Computed values

| formula | symmetry | case | method | remark | calculated minimum direct band gap [eV] | experiment |
|---|---|---|---|---|---|---|
| As1 F6 Sb1 | No. 6 | - | HSE06+D3(BJ) | - | 6.359 | - |
| SrTiO3 | P63/mmc | +3.6% biaxial strain in the (0001) plane, other dimensions held | DFT-PBEsol | - | 1.693 | unstrained SrTiO3 (cubic perovskite, Pm-3m): smallest direct gap = 3.77 eV (single crystal, 300 K, spectroscopic ellipsometry) |
| Sn6SiO8 | P63mc | +0.5% uniaxial strain along [0001] | HSE06@PBE | - | 2.593 | - |
| cubic perovskite lead metastannate | - | -2% uniaxial strain along [001] | vdW-DF-C09 | - | 2.173 | unstrained PbSnO3 (Fd-3m): band gap = 2.8 eV (powder, UV-vis diffuse reflectance) |
| Cl1 Hg2 P3 | No. 15 | +0.8% uniaxial strain along [100] | HSE06@PBE | - | 2.207 | - |
| Mo1 Te4 W1 | - | two-dimensional (2D) nanosheet | HSEsol | - | 1.526 | - |
| LiNbO2 | P63/mmc | at 4.5 GPa | GW (G0W0@PBE) | - | 2.477 | - |
| Mg1 S4 Te2 Zn5 | No. 156 | +1.5% biaxial strain in the (0001) plane | HSE06@PBE | - | 1.103 | - |
| Al1 Ga1 N2 | No. 26 | - | DFT-PBEsol | - | 2.984 | - |
| As2 B3 Sb1 | No. 156 | -2.4% uniaxial strain along [0001] | GW (G0W0@PBE) | - | 2.122 | - |
| As1 Bi1 S6 Sn1 Tl2 | No. 143 | on the lattice of K2BiAsSnS6 | DFT-r2SCAN | - | 1.408 | - |
| Ge3 Si4 Sn1 | No. 6 | +2% biaxial strain in the (001) plane | DFT-PBEsol | doubtful: the gap is so narrow that the bands may be crossed or inverted | 0.166 | - |